DFT results

Q: What does PBE give for Pd$_{2}$Ni$_{2}$GeSi$_{3}$ (Pm) ([001] axis strained uniaxially by -0.75%)?
A: The volume is 14.0 Å³ per atom.

Task: estimate the MACE-MPA-0 (machine-learned potential) result for AuInS$_{2}$ (P3m1).
Answer: volume 25.7 Å³ per atom

Task: estimate the PET-OMat-S (machine-learned potential) result for MgZnO$_{2}$ (P$\bar{4}$m2) (ε$_{biax}$ = -2.4% in the (110) plane).
Answer: volume 12.1 Å³ per atom

Q: What does rigid-ion Morse (force field) give for Sr2ZrSnO6 (P4/m) (-0.5% biaxial strain in the (110) plane)?
A: The volume is 13.7 Å³ per atom.

Q: What does optB88-vdW give for NbP (P$\bar{6}$m2) (ε$_{biax}$ = -2.25% in the (10$\bar{1}$0) plane)?
A: The volume is 15.9 Å³ per atom.

Q: What does PBE give for Zr$_{2}$CSn MAX phase ([11$\bar{2}$0] axis strained uniaxially by +0.8%)?
A: The volume is 18.2 Å³ per atom.

Q: What does PBEsol give for PbBe$_{2}$Ge$_{2}$ (P4/nmm) ([100] axis strained uniaxially by +1.5%)?
A: The volume is 16.8 Å³ per atom.

Q: What does PBEsol give for MgTi$_{4}$O$_{8}$ (R$\bar{3}$m) (ε$_{biax}$ = +1.6% in the (0001) plane)?
A: The volume is 11.3 Å³ per atom.

Q: What does PBE give for Ni$_{2}$GeSi (Pmc2$_{1}$) ([001] axis strained uniaxially by +3%)?
A: The volume is 13.1 Å³ per atom.

Q: What does MACE-MPA-0 (machine-learned potential) give for MnFe$_{4}$Co$_{3}$ (Cmm2)?
A: The volume is 11.6 Å³ per atom.

In the lab, LaMg3 (Fm-3m) shows a volume of 26.29 Å³/atom (diffraction).
Task: estimate the SCAN result for LaMg$_{3}$ (Fm$\bar{3}$m).
Answer: volume 26.3 Å³ per atom

Task: estimate the PBEsol result for GeSiO$_{4}$ (P6$_{3}$).
Answer: volume 16.6 Å³ per atom